* Sr4Sn3Si [Pmm2], -1.5% uniaxial strain along [001]: LDA calculated Eg 0.00 eV
* ZrTaNbMoS8 [Pmm2]: PBEsol (remark: doubtful: a missing or small moment may come from starting with too little spin, or none) density of electronic states g(E) within roughly 0.4 eV on either side of the Fermi level 0.516 states/eV per atom, largest atomic spin magnetic moment 0.000 μ_B
* Al₇P₂As₃Sb₂ [Cm, monoclinic]: PBEsol ΔEf -0.35 eV atom⁻¹
* Cu₂Ti [Cmcm, orthorhombic]: HSE06 (remark: doubtful) cell volume per atom 13.6 Å3/atom
* MnFeO₃ [P2₁/m, monoclinic]: PBEsol ΔEf -1.35 eV atom⁻¹
* orthorhombic TiLaO₃ [Pnma, orthorhombic]: r2SCAN a 5.612 Å, b-axis lattice constant 7.892 Å, cell length c 5.561 Å, mass density 6.332 g/cm^3, average nearest-neighbor distance 2.102 Å, shortest bond length from O to its first coordination sphere 2.006 Å; vs observed: a = 5.616 Å (293 K, neutron powder diffraction, on the paper's own axes)
* KInBr3 [R3]: HSE06 calculated Eg 2.39 eV
* Cd₂SSe [P3m1, trigonal], +1.12% [112̄0]/[11̄00] shear strain: r2SCAN electron effective mass 0.12 m0
* AlGa3Sn4Te4 [Pm]: rVV10 density of electronic states g(E) within roughly 0.4 eV on either side of the Fermi level 0.173 states/eV per atom
* ZnCaSrP₂ [Cmc2₁, orthorhombic]: PBEsol mh* (harmonic average over directions) 0.326 m0, Voigt–Reuss–Hill shear modulus 35.80 GPa, E_Hill 88.38 GPa, Poisson's ratio νH in the Hill approximation 0.234, longitudinal wave velocity of the polycrystalline aggregate 5.249 km/s
* NiPt₂Ta [I4/mmm, tetragonal], +3% strain applied along the [001] axis: PBEsol cell volume per atom 14.4 Å3/atom
* PdCo₃ [Pmmn, orthorhombic]: LDA density of electronic states g(E) within roughly 0.2 eV on either side of the Fermi level 0.804 states/eV per atom, spin polarization near the Fermi level -60.53 %, largest atomic spin magnetic moment 1.678 μ_B